{"compound": "Rb2NaTa3O9", "space_group": "P-3m1", "method": "PBEsol", "atomic volume [Å³/atom]": 12.8}
{"compound": "Ni2YSi2", "space_group": "I4/mmm", "system": "+2% (110) biaxial strain", "method": "HSE06", "atomic volume [Å³/atom]": 15.1, "experiment": "unstrained Ni2YSi2 (I4/mmm): volume 14.97 Å³/atom (diffraction)"}